First-principles data

GGA-PBE gives a freestanding sheet of Mg$_2$SnSe$_6$O a formation energy of -0.52 eV per atom.
GGA-PBE gives RuCo$_2$NiSi$_8$ (space group Pmmm) (remark: doubtful: it includes the strain energy of another functional's geometry) a formation energy of -0.34 eV per atom.
DFT-LDA predicts that Sn$_6$SSe$_3$Te$_2$ (space group C2/m) has a formation energy of -0.33 eV per atom.
SCAN predicts that LaLuO$_3$ (space group P3m1) has a formation energy of -3.84 eV per atom.
MACE-MPA-0 (machine-learned potential) predicts that Mn3IrN (space group P-4m2) (remark: doubtful) has a formation energy of -0.29 eV per atom.
r2SCAN meta-GGA predicts that 2H-AlP (remark: doubtful: it includes the strain energy of another functional's geometry) has a formation energy of -0.75 eV per atom. As measured, AlP (F-43m) has a formation enthalpy of -160 kJ/mol (298 K, thermochemical tables).
vdW-DF-cx gives InVP₂I₂ (space group No. 187) a formation energy of -0.38 eV per atom.
GGA-PBEsol gives GePbCSn (space group P3m1) a formation energy of 0.74 eV per atom.
PET-OMat-S (machine-learned potential) gives ScTaInC (space group P-6m2) a formation energy of -0.56 eV per atom.
vdW-DF-C09 gives GaBP2 (space group R3m) a formation energy of -0.16 eV per atom.
MACE-MPA-0 (machine-learned potential) gives Fe$_3$Pd (space group R-3m) a formation energy of 0.08 eV per atom.
WC predicts that ZrTi$_2$O$_6$ (space group C2) (remark: doubtful: it includes the strain energy of another functional's geometry) has a formation energy of -3.05 eV per atom.